Computed values

orthorhombic MnO2 [#61] | r2SCAN+U, quasi-harmonic to first order | mean linear thermal expansivity α (r2SCAN+U, T = 300 K) 5.0 ppm/K | r2SCAN+U mean CLTE, 300 K to 1000 K 6.7 ppm/K | r2SCAN+U Grüneisen parameter γ at 300 K 1.02 | αK_T at 300 K from r²SCAN+U 3.04 MPa/K; vs expt.: MnO2 (P42/mnm): linear thermal expansion coefficient 8.53 10⁻⁶/K (powder, 298 to 673 K, high-temperature in situ X-ray diffraction in air)
tetragonal AlCrNiO4 [#91] | r2SCAN+U, quasi-harmonic to first order | mean linear thermal expansivity α (r2SCAN+U, T = 300 K) 4.8 ppm/K | r2SCAN+U mean CLTE, 300 K to 1000 K 6.5 ppm/K | r2SCAN+U Grüneisen parameter γ at 300 K 1.05 | αK_T at 300 K from r²SCAN+U 3.12 MPa/K
zincochromite (Cr2O4Zn) | r2SCAN+U, quasi-harmonic to first order | mean linear thermal expansivity α (r2SCAN+U, T = 300 K) 5.0 ppm/K | r2SCAN+U mean CLTE, 300 K to 1000 K 6.6 ppm/K | r2SCAN+U Grüneisen parameter γ at 300 K 1.00; vs expt.: linear thermal expansion coefficient 7.1 10⁻⁶/K (spinel, mean value)